DFT results

Q: What does r2SCAN give for TiVSi4 in #22?
A: The density of states within about 0.2 eV of the Fermi energy is 0.309 states/eV per atom.

Task: estimate the LDA result for an ultrathin sheet of Bi2Se2Te.
Answer: ionization potential (IP) 6.06 eV

Q: What does PET-OMAD-S (machine-learned potential) give for CdZn5O6 in #8 (under biaxial strain of +1.2% in the (100) plane)?
A: The atomic volume is 12.6 A^3/atom.

Q: What does TPSS give for AgAu4In in #187?
A: The computed band gap is 0.00 eV.

Q: What does PBE give for hexagonal Ni3N (under biaxial strain of -2% in the (0001) plane)?
A: The a-axis lattice constant is 4.516 Å, the unit cell dimension c is 4.406 Å, the crystal density is 8.111 g/cm³, the average distance from each atom to its closest neighbor is 1.873 Å, the smallest first-neighbour distance of nitrogen is 1.873 Å and the maximum first-shell bond length around nitrogen is 1.873 Å.
When unstrained Ni3N (P6322) is measured, a = 4.622, c = 4.306 Å. When unstrained Ni3N (hexagonal, P6322) is measured, the density is 7.66 g/cm³.

Q: What does LDA give for RbAgF3 in Pm-3m?
A: The density of states within about 0.2 eV of the Fermi energy is 0.257 states/eV per atom, the modulus of rigidity (Hill average) is 21.98 GPa, the aggregate Young's modulus Y (VRH) is 60.52 GPa, the C11 is 131.6 GPa, the C12 is 57.06 GPa and the C44 is 15.20 GPa.

Task: estimate the r2SCAN result for WNb in #65.
Answer: density of states within about 0.2 eV of the Fermi energy 0.643 states/eV per atom, mean Fermi speed 7.272 10⁵ m/s, modulus of rigidity (Hill average) 69.78 GPa, aggregate Young's modulus Y (VRH) 191.1 GPa, ν_H 0.370 and longitudinal sound velocity v_l (polycrystalline) 4.962 km/s

Task: estimate the PBEsol result for Pt2PdNiSi4 in #6.
Answer: a-axis lattice constant 5.438 Å, cell parameter along the b axis 3.524 Å, unit cell dimension c 5.871 Å, crystal density 9.853 g/cm³, average distance from each atom to its closest neighbor 2.373 Å and lattice angle β of the conventional cell 90.25 °

Task: estimate the PBEsol result for InGa2P3 in #8.
Answer: a-axis lattice constant 14.61 Å, cell parameter along the b axis 3.931 Å, unit cell dimension c 9.447 Å, crystal density 4.416 g/cm³, average distance from each atom to its closest neighbor 2.382 Å and lattice angle β of the conventional cell 105.8 °

Task: estimate the PET-OMAD-S (machine-learned potential) result for Ti2CuZnSi4 in #115.
Answer: lowest optical phonon frequency at Γ (imaginary shown as negative) 133.8 cm⁻¹

Task: estimate the MACE-MPA-0 (machine-learned potential) result for Ga2AlP2N in #156.
Answer: atomic volume 17.2 A^3/atom

Task: estimate the SevenNet-0 (machine-learned potential) result for ScCu2InO4 in #149.
Answer: bulk elastic modulus 129 GPa

Task: estimate the PBE result for Ba3ZrNb2O9 in P4/mmm (on the lattice of Ba3ZrTi2O9).
Answer: density of states within about 0.4 eV of the Fermi energy 0.167 states/eV per atom

Task: estimate the SCAN result for t-Te.
Answer: atomic volume 33.7 A^3/atom
In experiments on it, the volume is 33.94 Å³/atom (diffraction).

Task: estimate the rVV10 result for PbHgSe2 in #156.
Answer: E_form -0.19 eV/atom

Q: What does HSE06@PBE give for Mg3NH3 in #221?
A: The computed band gap is 4.44 eV.

Task: estimate the PBEsol result for Al4PAsSb2 in Cm (+2% biaxial strain in the (100) plane) (remark: without LO-TO splitting).
Answer: ω_max(Γ) 401 cm⁻¹

Task: estimate the MACE-MPA-0 (machine-learned potential) result for Si2GeO6 in C2 (+1.6% biaxial strain in the (010) plane).
Answer: atomic volume 14.0 A^3/atom

Q: What does PET-MAD-S 1.6 (machine-learned potential) give for K6CdCl8 in #225?
A: The lowest optical phonon frequency at Γ (imaginary shown as negative) is 58.82 cm⁻¹.

Task: estimate the PBE result for Pb3Zr2TiO9 in #38.
Answer: atomic volume 14.2 A^3/atom

Q: What does MACE-MPA-0 (machine-learned potential) give for MgCdCu2O4 in Pm?
A: The atomic volume is 13.0 A^3/atom.

Task: estimate the r2SCAN+rVV10 result for NaMgAs in P4/nmm.
Answer: atomic volume 22.6 A^3/atom
In the lab, it shows a volume of 23.18 Å³/atom (diffraction).

Q: What does PBEsol give for HfSiO4 in #119 (remark: doubtful)?
A: The hole eff. mass (directional harmonic avg.) is 5.124 m0.

Q: What does PBE give for Hf2ZrSi3N8 in #1 (remark: doubtful: it includes the strain energy of another functional's geometry)?
A: The E_form is -1.27 eV/atom.

Task: estimate the MACE-MPA-0 (machine-learned potential) result for MnAs in #194 (initialized in the P63/mmc phase).
Answer: E_form -0.28 eV/atom
Experiment gives MnAs (P63/mmc) a formation enthalpy of -57 kJ/mol (hexagonal, 298 K).

Task: estimate the TPSS result for Cd5S2Se2Te in #119.
Answer: computed direct band gap 0.722 eV

Task: estimate the SevenNet-l3i5 (machine-learned potential) result for Mg3ZnO4 in #65.
Answer: Debye temperature from elastic wave velocities 682.5 K

Q: What does PBE give for YAl3O6 in #146?
A: The electron band mass is 0.46 m0.

Q: What does PBE+D3(BJ) give for Mo2S3Se in #187?
A: The E_form is -0.92 eV/atom.

Task: estimate the PBE result for Nd2Zn3Tl3 in #47 ((010) biaxial strain, ε_∥ = +1.6%, ε_⊥ = 0).
Answer: average distance from each atom to its closest neighbor 3.253 Å, smallest first-neighbour distance of zinc 3.219 Å and maximum first-shell bond length around zinc 3.446 Å

Q: What does PBEsol give for SnGeSeTe in #99?
A: The a-axis lattice constant is 4.188 Å, the unit cell dimension c is 6.142 Å, the crystal density is 6.133 g/cm³ and the average distance from each atom to its closest neighbor is 2.776 Å.

Q: What does MACE-MPA-0 (machine-learned potential) give for PbB2SiO6 in #148?
A: The atomic volume is 10.6 A^3/atom.